Simulation summary

When ordered CuAlS0.5Se1.5 (space group C2) is calculated with PET-OMAD-S (machine-learned potential), the volume is 20.4 Å³ per atom.

We ran optB88-vdW on Ca2ZnN2 (space group I4/mmm) and found that its volume is 16.0 Å³ per atom. In experiments on it, the volume is 16.26 Å³/atom (diffraction).

When Sc3YIn2Ga3P9 (space group P31m) is calculated with MACE-MPA-0 (machine-learned potential), the volume is 19.1 Å³ per atom.

When ordered Zr0.75Ti0.25O2 (space group I-42m) ((110) biaxial strain, ε = +2%) is calculated with SevenNet-l3i5 (machine-learned potential), the volume is 11.6 Å³ per atom.